Computed values

Formula, Space group, System, Theory, Remark, Volume [Å³/atom], measured
anatase (TiO2), -, biaxially strained by -2% in the (110) plane, GFN1-xTB (tight binding), -, 9.9, "unstrained TiO2 (I41/amd): volume 11.37 Å³/atom (298 K, diffraction)"
NbC, P63/mmc, -, r²SCAN, -, 11.4, NbC (Fm-3m): volume 11.16 Å³/atom (diffraction)
ordered Mg0.75Zn0.25O, R-3m, -0.5% uniaxial strain parallel to [11-20], GGA-PBE, -, 9.7, -
MgZn4SSe4, Imm2, -, PET-MAD-S 1.6+D3(BJ) (machine-learned potential), -, 22.3, -
Li2PdH4, I4/mmm, biaxially strained by +1.5% in the (001) plane, GGA-PBEsol, -, 9.4, -
LaVZn2, P4/mmm, -, GGA-PBEsol, not the ground state, 18.8, -
Co3Pd, Imm2, -1% uniaxial strain parallel to [100], MEAM (force field), -, 12.3, -
ordered Al0.5Ga0.5As, P-4m2, biaxially strained by +1.6% in the (001) plane, GGA-PBEsol, -, 23.2, -
TlScF4, P4/mmm, -, r²SCAN, -, 17.7, -
ordered Zr0.5Ti0.5O2, Cmmm, biaxially strained by -0.5% in the (001) plane, GGA-PBEsol, -, 11.5, -
BaPd2SbBi, Pmm2, biaxially strained by -2.4% in the (001) plane, SevenNet-0 (machine-learned potential), -, 25.8, -
Al3PAs2, P3m1, -, GFN1-xTB (tight binding), -, 21.5, -
Zn4SnGeSi2N8, P1, -3% uniaxial strain parallel to [100], SevenNet-l3i5+D3(BJ) (machine-learned potential), -, 11.2, -
RuCoSi2, P21, -, PET-OMat-S (machine-learned potential), -, 12.1, -
hcp Cu, P63/mmc, -1% biaxial strain in the (0001) plane, GGA-PBE, -, 11.7, unstrained Cu (Fm-3m): volume 11.81 Å³/atom (diffraction)
ZnTe, P6422, -, GGA-PBEsol, -, 25.2, ZnTe (F-43m): volume 28.22 Å³/atom (diffraction)
WCo7, Pmm2, -, MACE-MPA-0 (machine-learned potential), -, 11.4, -
Ba2CaWSe6, I4/m, -, GGA-PBEsol, -, 27.4, -
Ga3Al3AsP5, P1, 0.5 GPa, GGA-PBE, -, 21.2, -
epsilon-CoSi, -, -, GGA-PBEsol, -, 10.5, -
beta-H2NiO2, -, -, rev-vdW-DF2, -, 7.6, "volume 7.80 Å³/atom (293 K, diffraction)"
VRu2NiSi2, Pmc21, -, SevenNet-0 (machine-learned potential), -, 12.8, -
Pb2ZrTiO6, Amm2, -1% uniaxial strain parallel to [100], GGA-PBEsol, -, 13.5, -
Cs3CoBr5, I4/mcm, -1% biaxial strain in the (001) plane, LDA, -, 34.6, unstrained Cs3CoBr5 (I4/mcm): volume 37.39 Å³/atom (diffraction)
ordered Mg0.5Zn0.5O, P3m1, biaxially strained by +1.5% in the (0001) plane, GGA-PBE, -, 12.4, -
CdAlS2Cl, P2/m, 1.5 GPa, PBEsol+D3(BJ), -, 20.8, -
In2GaAlSb4, P3m1, biaxially strained by -2.4% in the (11-20) plane, SevenNet-0 (machine-learned potential), -, 32.5, -
ZrSi3Ge4, Cm, -, GGA-PBE, -, 19.0, -
Ta2O5, Pmm2, -, SevenNet-0 (machine-learned potential), doubtful, 12.8, Ta2O5 (Pmmm): volume 12.73 Å³/atom (diffraction)
Ru4GeSi3, R3, -, PET-OMat-S (machine-learned potential), -, 13.6, -
NbMoAl10, R-3, -, PET-OMat-S (machine-learned potential), -, 15.8, -
Ba2TiSnO6, P4/mmm, biaxially strained by -1% in the (110) plane, rigid-ion Morse (force field), -, 13.3, -